DFT results

Crystal  Symmetry  System  experimental value  Theory  Remark  Result
Ir₂CuAl  Fm3̄m  -  -  HSE06  without LO-TO splitting  highest-frequency Γ mode without LO–TO splitting 324 1/cm
TiCuAl₃  P3m1  -  -  PBEsol  -  lowest ω_opt(Γ) (< 0 if imaginary) 133.9 1/cm
ordered AlP₀.₆Sb₀.₄  R3m  -  -  HISS  -  computed lowest direct band-gap energy E_dir 1.686 eV
Rb₄GaBr₅  I4  -  -  r2SCAN0  -  computed bandgap 5.43 eV
Zn4STe3  Pmm2  -  -  HSE06  -  computed lowest direct band-gap energy E_dir 1.925 eV
L1₂-ordered Pt₃Ag  -  -  -  MN12-L  -  Fermi-surface average of vF 4.490 10⁵ m/s
KRb3BrCl3F4  Amm2  -  -  SevenNet-l3i5 (machine-learned potential)  -  bulk elastic modulus 16 GPa
HfCo2Si2  I4/mmm  -  -  MS0  -  heat of formation -0.66 eV per atom
SrAgSCl  P4/nmm  -1.2% uniaxial strain along [001]  -  r2SCAN+D3(BJ)-ATM  -  static dielectric constant 23.1
Cs₂AgCl  P4/mmm  -  -  r2SCAN  -  electron band mass 0.39 m0
CdSiP2  I-42d  -  formation enthalpy = -108.8 kJ/mol  HSE06  -  heat of formation -0.28 eV per atom
Y₄GaPS₂  P2/m  -  -  HISS+SOC  -  density of states within about 0.2 eV of the Fermi energy 0.164 states/eV per atom
half-Heusler NbIrGe  -  -  -  HSE06  -  lowest ω_opt(Γ) (< 0 if imaginary) 207.3 1/cm
Ga₃BP₃Sb  Amm2  -  -  PBEsol  without LO-TO splitting  highest-frequency Γ mode without LO–TO splitting 619 1/cm
Al₂B₂PAs₃  Cm  -  -  MACE-MPA-0+D3(BJ) (machine-learned potential)  -  isotropic aggregate VS 3.041 km s⁻¹; θD from the mean sound velocity 392.1 K
Pd2CuSn  I4/mmm  -  -  MACE-MPA-0 (machine-learned potential)  -  G_VRH 42.40 GPa; Hill-averaged Young's modulus 114.7 GPa; elastic stiffness coefficient c11 169.6 GPa; elastic stiffness coefficient c12 94.96 GPa; elastic stiffness coefficient c13 118.8 GPa; elastic stiffness coefficient c33 167.3 GPa
ordered Sn₀.₃₇₅Si₀.₁₂₅Ge₀.₅  Amm2  -  -  MACE-MPA-0 (machine-learned potential)  -  lowest ω_opt(Γ) (< 0 if imaginary) 43.73 1/cm
Ba₃CaFe₂O₉  P3̄m1  -  -  PBEsol  -  volume per atom 12.8 Å^3/atom
NaCa₂TaO₅  Immm  -  -  PBEsol  -  heat of formation -2.80 eV per atom
ordered Sc₀.₅In₀.₅N  Pmmn  -3% uniaxial strain along [001]  -  OFR2  -  volume per atom 11.8 Å^3/atom
PuCl₃  P6₃/m  -  -  PBEsol+SOC  doubtful  computed bandgap 0.00 eV
hexagonal close-packed Ar  -  at 8 GPa  -  rVV10  -  volume per atom 22.7 Å^3/atom
CuTe₂S  Cm  on the lattice of AgTe2S  -  optB88-vdW  -  density of states within about 0.2 eV of the Fermi energy 0.405 states/eV per atom; Fermi-surface average of vF 4.524 10⁵ m/s; polarization-averaged intraband plasma energy 3.197 eV; product of resistivity and electron mean free path, averaged over directions 27.45 10⁻¹⁶ Ω m²
LaYInGa  P4mm  -  -  MACE-MPA-0 (machine-learned potential)  -  bulk elastic modulus 54 GPa
Rb₃TeF  Pm3̄m  -  -  PET-MAD-S 1.6 (machine-learned potential)  -  volume per atom 33.4 Å^3/atom
Ba₃P₂  P3̄m1  -  -  PBEsol  -  elastic stiffness coefficient c44 21.12 GPa; VRH Poisson's ratio 0.307; polycrystalline P-wave velocity 3.548 km s⁻¹; isotropic aggregate VS 1.873 km s⁻¹; θD from the mean sound velocity 192.5 K
Cs₂Cu₂TeSe  Pm  -  -  PBEsol  -  volume per atom 38.0 Å^3/atom
AuScS₂  R3̄m  -  -  PBEsol  -  lowest ω_opt(Γ) (< 0 if imaginary) 72.30 1/cm; relative permittivity εr (electronic contribution, averaged over directions) 8.475; long-wavelength index of refraction (isotropic average) 2.911
AgAuSn4  P4/mmm  -  -  r2SCAN  -  volume per atom 25.5 Å^3/atom
Zr3BN  R-3  -  -  r2SCAN  -  phonon-limited basal-plane resistivity at 300 K 103.5 micro-ohm cm; phonon-limited resistivity along the c axis at 300 K 116.5 micro-ohm cm; EPC constant λ 0.783; electron mean free path (EMFP) at 300 K 1.906 nm
ordered HfS₁.₅Se₀.₅  Pm  -  -  vdW-DF3-opt1  -  volume per atom 22.6 Å^3/atom
chalcopyrite ZnGeP2  I-42d  -  volume = 20.05 Å³/atom (diffraction)  PET-OMat-S (machine-learned potential)  -  volume per atom 20.5 Å^3/atom